PBEsol gives rock salt SnTe (space group Fm-3m, cubic) an atomic volume of 31.1 A^3/atom. Measurements on it find a volume of 31.11 Å³/atom (diffraction).